{"compound": "tetragonal PbSiGe2", "space_group": "#115", "method": "PBE", "volume [Å³/atom]": 27.2}
{"compound": "orthorhombic iron(III) niobate", "space_group": "#63", "experiment": "FeNbO4 (P2/c): volume 10.82 Å³/atom (diffraction)", "method": "PBEsol", "volume [Å³/atom]": 12.8}